Simulation summary

Formula & Space group & Case & Theory & Calculated energy gap [eV] & experiment \\
\hline
SnSi$_{7}$C$_{4}$Ge$_{4}$ & P3m1, trigonal & at 20 GPa & r²SCAN & 0.00 & - \\
BaSrHf2O6 & P4/mmm & - & PBEsol0 & 5.78 & - \\
tetragonal germanium(IV) oxide & - & +3% biaxial (001) strain at constant perpendicular cell length & HSE06@PBE & 2.45 & unstrained GeO2 (rutile, P42/mnm): band gap = 4.68 eV (10 K, optical absorption) \\
Ga$_{7}$AlN$_{8}$ & P3m1, trigonal & biaxially strained by +2% in the (0001) plane & GGA-PBE & 1.90 & - \\
3C-carborundum & F-43m, cubic & - & HSE06@PBE & 2.26 & band gap = 2.39 eV (3C) \\
KAg2Cl3 & Immm & - & PBE0 & 3.82 & - \\
gamma-trilithium vanadate & - & -3% uniaxial strain parallel to [001] & r²SCAN & 4.30 & unstrained Li3VO4 (Pmn21): optical gap = 3.87 eV (single crystal, UV-visible transmission edge) \\
tantalum(IV) carbide & P6$_{3}$/mmc, hexagonal & B4-type starting model & GGA-PBEsol & 0.00 & - \\
Ta$_{5}$V$_{2}$C$_{6}$Si & R3m, rhombohedral & - & r²SCAN & 0.00 & - \\
Ba$_{2}$SbNbO$_{6}$ & Pmm2, orthorhombic & - & GGA-PBE & 0.00 & - \\
BaNbIr$_{6}$Si$_{4}$ & P6/mmm, hexagonal & - & GGA-PBE & 0.00 & - \\
vacancy-ordered double perovskite cesium hexaiodoplatinate(IV) & - & - & PBE0 & 1.90 & optical gap = 1.3 eV (powder, UV-vis-NIR with integrating sphere) \\
Al$_{5}$NP$_{2}$As$_{2}$ & R3m, rhombohedral & in the Ga$_{5}$NP$_{2}$As$_{2}$ lattice & HSE03 & 0.56 & - \\
Lu$_{3}$InN & Pm-3m, cubic & in the Pr$_{3}$InN lattice & DFT-LDA & 0.00 & - \\
ScNbO4 & Cmmm & - & HSE & 3.48 & ScNbO4 (monoclinic wolframite-type, P2/c): band gap = 4.8 eV (powder, UV-vis diffuse reflectance) \\
ScInO$_{3}$ & R3c, rhombohedral & biaxially strained by +2.4% in the (0001) plane & PBEsol0 & 4.86 & - \\
BiAlO$_{3}$ & R3m, rhombohedral & - & HSE06@PBE & 4.02 & - \\
Cu$_{3}$In$_{2}$AlO$_{6}$ & C2/m, monoclinic & at 3 GPa & GGA-PBE & 0.63 & - \\
zinc-blende aluminium nitride & - & - & HSE06@PBE & 4.61 & band gap = 5.34 eV (zincblende) \\
W4Se5Te3 & Cm & - & PBE+D3(BJ) & 0.81 & - \\
Mo2ReS3Se3 & - & sheet & GGA-PBE & 0.00 & - \\
GeSi$_{2}$N$_{4}$ & Pm, monoclinic & -3% uniaxial strain parallel to [010] & HSE06@PBE & 5.32 & - \\
Ta$_{5}$WC$_{6}$ & Cmmm, orthorhombic & -1% uniaxial strain parallel to [001] & GGA-PBE & 0.00 & - \\
Al2PAs & P-4m2 & P-4m2 order with 22% unlike pairs & PW91 & 1.41 & - \\